Computed values

| Compound | Symmetry | Case | Functional | Remark | Result | lab value |
|---|---|---|---|---|---|---|
| trigonal tristrontium diarsenide | P-3m1, #164 | - | DFT-PBEsol | - | density 4.340 g/cm³; mean distance to the nearest neighbour 3.131 Å; lattice constant a 5.208 Å; lattice constant c 6.723 Å; mean distance from the Sr site to its first shell of neighbours 3.202 Å | - |
| Co4NiPtGa6 | I4/mmm | at 5 GPa | DFT-PBEsol | - | density of states within about 0.4 eV of the Fermi level 0.423 states/eV per atom | - |
| orthorhombic Al2Pt2AgLa | Cccm, #66 | - | DFT (r2SCAN) | - | density 10.16 g/cm³; mean distance to the nearest neighbour 2.691 Å; lattice constant a 5.796 Å; lattice constant b 9.705 Å; lattice constant c 8.030 Å; mean distance from Ag to its 8 nearest neighbours 2.745 Å | - |
| rhombohedral SrB2PtO6 | R-3, #148 | +1% biaxial strain in the (11-20) plane | PET-MAD-S 1.6 (machine-learned potential) | - | volume 11.7 Å³/atom | - |
| tetragonal CuPO2 | I-42d, #122 | - | DFT (r2SCAN) | without LO-TO splitting | highest zone-center phonon frequency 397 cm-1 | - |
| MoRh | P4/mmm | - | DFT-PBEsol | - | longitudinal speed of sound in a polycrystal 6.653 km/s; transverse speed of sound in a polycrystal 3.720 km/s; elastic Debye temperature 508.4 K | - |
| tetragonal CuYOSe | P4/nmm, #129 | - | DFT (r2SCAN) | - | lattice constant a 3.871 Å; lattice constant c 8.740 Å; density 6.274 g/cm³; mean distance to the nearest neighbour 2.368 Å; shortest distance from O to its first shell of neighbours 2.234 Å; longest distance from O to its first shell of neighbours 2.234 Å | a = 3.881, c = 8.743 Å |
| CdPbS2 | R3m | on the lattice of CdHgS2 | hybrid DFT (HSE06) | - | calculated smallest direct gap 1.828 eV | - |
| tetragonal Al2InNP2 | I-4m2, #119 | +2.25% shear strain between [100] and [001] | B3LYP | - | calculated band gap 1.55 eV | - |
| trigonal NbTiHf2N4 | P3m1, #156 | - | DFT (r2SCAN) | - | volume 10.9 Å³/atom | - |
| tetragonal GaCu2Mg | P4/mmm, #123 | +3.6% shear strain between [100] and [001] | DFT-PBEsol | without LO-TO splitting | highest zone-center phonon frequency 312 cm-1 | - |
| orthorhombic W4TaHf | Cmmm, #65 | on the lattice of TiTaW4 | DFT-PBEsol | - | phonon-limited resistivity at 300 K 5.3 μΩ cm | - |